{"compound": "CaPbTe2", "space_group": "P4/mmm, tetragonal", "system": "biaxially strained by +0.8% in the (001) plane", "method": "PBE0@PBE", "calculated band gap [eV]": 2.06}
{"compound": "Li2TaNbO6", "space_group": "R-3, rhombohedral", "method": "HSE06@PBE", "calculated band gap [eV]": 4.82}
{"compound": "SiC", "space_group": "P3m1, trigonal", "system": "(10-10)-plane biaxial strain: +2.4%, cell clamped out of plane", "method": "GLLB-SC", "calculated band gap [eV]": 2.74, "measured": "unstrained SiC (P63mc): band gap 3.33 eV (optical)"}
{"compound": "zinc-blende AlP", "space_group": "F-43m", "method": "B3PW91", "calculated band gap [eV]": 2.84, "measured": "band gap 2.45 eV (300 K, indirect)"}
{"compound": "InAlPSb", "space_group": "Pmm2, orthorhombic", "system": "cell parameters taken from GaAlPSb", "method": "HSE06", "calculated band gap [eV]": 1.09}
{"compound": "Na2HgO2", "space_group": "I4/mmm, tetragonal", "system": "biaxially strained by +2.4% in the (001) plane", "method": "HSE06@PBE", "calculated band gap [eV]": 3.20}
{"compound": "PbCdSSe", "space_group": "P3m1, trigonal", "method": "HSE06@PBE", "remark": "doubtful: the gap is so narrow that the bands may be crossed or inverted", "calculated band gap [eV]": 0.13}
{"compound": "fergusonite LaNbO4", "space_group": "C2/c", "method": "PBE", "calculated band gap [eV]": 3.67, "measured": "band gap 4.35 eV (monoclinic fergusonite, powder, UV-vis diffuse reflectance)"}
{"compound": "TaNbP4", "space_group": "Cm", "method": "HSE06", "calculated band gap [eV]": 0.00}
{"compound": "Y2Mn2S7", "space_group": "Fd-3m, cubic", "method": "r2SCAN", "calculated band gap [eV]": 0.00}
{"compound": "K2PdC2", "space_group": "P-3m1, trigonal", "system": "cell parameters taken from Rb2PdC2", "method": "HSE06@PBE", "calculated band gap [eV]": 2.17, "measured": "K2PdC2 (P-3m1): optical gap 2.55 eV (at the absorption edge's inflection point, at an unstated temperature, by diffuse reflectance, on a powder)"}
{"compound": "In3AlP2As2", "space_group": "Cm, monoclinic", "system": "(001)-plane biaxial strain: +2%, cell clamped out of plane", "method": "PBEsol", "calculated band gap [eV]": 0.32}
{"compound": "wurtzite SiGe", "method": "HSE06@PBE", "calculated band gap [eV]": 0.97, "measured": "Si0.5Ge0.5 (alloy, amorphous): optical gap 1.43 eV (film, hydrogenated a-Si,Ge:H, about 50 at.% Ge, magnetron sputtered, Tauc plot)"}
{"compound": "hexagonal perovskite RbNiCl3", "system": "(0001)-plane biaxial strain: -3%, cell clamped out of plane", "method": "HSE06", "calculated band gap [eV]": 3.85}
{"compound": "LiAlO2", "space_group": "I4/mmm, tetragonal", "system": "at 8 GPa", "method": "HSE06", "calculated band gap [eV]": 3.25}
{"compound": "Al4SbP3", "space_group": "P-43m, cubic", "method": "HSE06@PBE", "calculated band gap [eV]": 1.19}
{"compound": "VReS2Te2", "space_group": "P-6m2", "system": "+1% biaxial strain in the (0001) plane", "method": "PBE+D3(BJ)", "calculated band gap [eV]": 0.00}
{"compound": "SnGe4SeTe4", "space_group": "Cm", "system": "+2% biaxial strain in the (010) plane", "method": "HSE06@PBE", "calculated band gap [eV]": 0.61}
{"compound": "Cs4SnGeCl12", "space_group": "R-3m, rhombohedral", "method": "HSE06", "calculated band gap [eV]": 3.71}
{"compound": "MgZn2O3", "space_group": "I-4m2, tetragonal", "method": "HSE06@PBE", "calculated band gap [eV]": 3.23, "measured": "MgZn2O3 (alloy, P63mc): band gap 3.99 eV (film, optical transmission)"}
{"compound": "LiLuO2", "space_group": "R-3m, rhombohedral", "method": "PBEsol", "calculated band gap [eV]": 4.03}
{"compound": "Bi6TeSe5", "space_group": "P3m1, trigonal", "system": "(0001)-plane biaxial strain: +2%, cell clamped out of plane", "method": "PBE+D3", "calculated band gap [eV]": 0.00}
{"compound": "CaAl2ZrO6", "space_group": "R32, rhombohedral", "method": "B3LYP", "calculated band gap [eV]": 5.58}
{"compound": "Ga3AlN4", "space_group": "Cm, monoclinic", "system": "biaxially strained by -3% in the (010) plane", "method": "PBEsol", "calculated band gap [eV]": 2.38, "measured": "Al0.25Ga0.75N (alloy): optical gap 4.2 eV (film, nanostructure, 10 K, approximate absorption edge, waveguide layer in GaN quantum dot heterostructure, photoluminescence excitation)"}
{"compound": "BaSrHfZrO6", "space_group": "Pmmm, orthorhombic", "system": "cell parameters taken from BaSrHfTiO6", "method": "HSE06", "calculated band gap [eV]": 5.07}
{"compound": "SrCaTi2O6", "space_group": "Cmmm, orthorhombic", "system": "biaxially strained by +2% in the (001) plane", "method": "PBEsol+U", "calculated band gap [eV]": 2.14}
{"compound": "otavite (CdCO3)", "space_group": "R-3c", "method": "PBE", "calculated band gap [eV]": 2.61}
{"compound": "Cu2InGaO4", "space_group": "P-3m1, trigonal", "method": "LDA", "calculated band gap [eV]": 0.65}
{"compound": "Ba2NaReO6", "space_group": "Fm-3m", "method": "PBEsol", "calculated band gap [eV]": 2.02}
{"compound": "W4S5Se3", "space_group": "Pm", "system": "Pm order with 55% unlike pairs", "method": "GW (G0W0@PBE)", "calculated band gap [eV]": 1.19}
{"compound": "CsNaI2", "space_group": "P-3m1", "method": "HSE06@PBE", "calculated band gap [eV]": 4.43}
{"compound": "YNbO4", "space_group": "P-4m2", "method": "PBE0", "calculated band gap [eV]": 3.93, "measured": "YNbO4 (monoclinic fergusonite, C2/c): band gap 4.56 eV (powder, 300 K, diffuse reflectance)"}